Calculated properties

Task: estimate the HSE06 hybrid DFT result for C (carbon) in C2/m (+1% uniaxial deformation along [100], cell otherwise fixed).
Answer: theoretical band gap 4.89 eV
Experiment gives unstrained C (diamond, Fd-3m) a band gap of 5.48 eV (0 K).

Q: What does SG4 give for A15 triniobium germanide in Pm-3n (-0.5% biaxial strain parallel to (111))?
A: The theoretical band gap is 0.00 eV.
Experimentally, unstrained Nb3Ge (Pm-3n) has a band gap of 0 eV (a metal, no gap).

Q: What does HSE06 hybrid DFT give for chalcopyrite magnesium silicon diphosphide (-4.5% uniaxial deformation along [110], cell otherwise fixed)?
A: The theoretical band gap is 1.96 eV.
Experimentally, unstrained MgSiP2 (chalcopyrite, I-42d) has a band gap of 2.34 eV (UV-vis-NIR transmittance).

Task: estimate the HSE06@PBE result for orthorhombic sodium borofluoride (under uniaxial strain of +2.4% in the [001] direction).
Answer: theoretical band gap 10.25 eV

Q: What does HSE06 hybrid DFT give for Ti3Nb2Cr2 in C2/m?
A: The theoretical band gap is 0.00 eV.

Task: estimate the AM05 result for RuCu3Al3 in R3m (+2% uniaxial strain along [11-20], other dimensions held).
Answer: theoretical band gap 0.00 eV

Q: What does r2SCAN-L give for NbRhCoCu in F-43m?
A: The theoretical band gap is 0.00 eV.

Task: estimate the HSEsol result for YIn4 in P21/m.
Answer: theoretical band gap 0.00 eV

Task: estimate the HSE06 hybrid DFT result for BaTeF6 in C2.
Answer: theoretical band gap 5.96 eV

Q: What does GGA-PBEsol give for GdY2Ag3In3 in Amm2?
A: The theoretical band gap is 0.00 eV.

Task: estimate the rev-vdW-DF2 result for VSiSe in P4/nmm.
Answer: theoretical band gap 0.00 eV

Task: estimate the rSCAN result for GeSb2Se2Te2 in R-3m.
Answer: theoretical band gap 0.00 eV

Q: What does HSE06 hybrid DFT give for orthorhombic indium(III) tungstate?
A: The theoretical band gap is 6.20 eV.

Q: What does optB88-vdW give for HfS2 (hafnium(IV) sulfide) in P-3m1 (in the PtS2 lattice) (remark: doubtful: the gap is so narrow that the bands may be crossed or inverted)?
A: The theoretical band gap is 0.02 eV.
Experiment gives unstrained HfS2 (C6) a band gap of 1.96 eV (indirect).

Q: What does TM give for NbMoSe4 in P-3m1 (under uniaxial strain of +1.5% in the [11-20] direction)?
A: The theoretical band gap is 0.00 eV.

Task: estimate the r2SCAN meta-GGA result for InBi (indium monobismuthide) in P2/m (P2/m-ordered, unlike-pair fraction 42%).
Answer: theoretical band gap 0.00 eV

Task: estimate the r2SCAN+D3(BJ) result for Fe8S4TeSe3 in I4mm (+3.6% uniaxial strain along [100]).
Answer: theoretical band gap 0.00 eV

Q: What does AM05 give for Pd4InGa5 in Cm (strained +2.25% in shear between [010] and [100])?
A: The theoretical band gap is 0.00 eV.

Task: estimate the PBEsol+DMFT result for Ca2CrP3 in P-1 (-3% biaxial strain parallel to (001)).
Answer: theoretical band gap 0.00 eV

Task: estimate the HSE06+D3 result for C2Cl4N3P in Cmcm (at 1.5 GPa).
Answer: theoretical band gap 4.78 eV

Q: What does HSE12 give for HfZr3Mo2Si4 in Amm2 (+1% biaxial strain parallel to (001))?
A: The theoretical band gap is 0.00 eV.

Task: estimate the r2SCAN+SOC result for ZrRuCoAl in F-43m.
Answer: theoretical band gap 0.00 eV

Q: What does HSE06 hybrid DFT give for HfSnSe2Te2 in C2/m?
A: The theoretical band gap is 0.00 eV.

Q: What does HISS give for LaBi2O4Cl in P4/mmm (+0.5% biaxial strain parallel to (001))?
A: The theoretical band gap is 2.58 eV.
As measured, unstrained LaBi2O4Cl (P21/c) has a band gap of 2.79 eV (powder, optical absorption edge).